Simulation summary

Calculations on hexagonal-diamond germanium (P63/mmc) (under biaxial strain of +1.2% in the (10-10) plane) with PET-OMat-S (machine-learned potential) yield a mean atomic volume of 24.4 Å³/atom. In experiments on unstrained Ge (Fd-3m), the volume is 22.63 Å³/atom (298 K, diffraction).
Calculations on ordered KCl0.75Br0.25 (R-3m) (under biaxial strain of +3% in the (0001) plane) with PBEsol yield a mean atomic volume of 32.4 Å³/atom.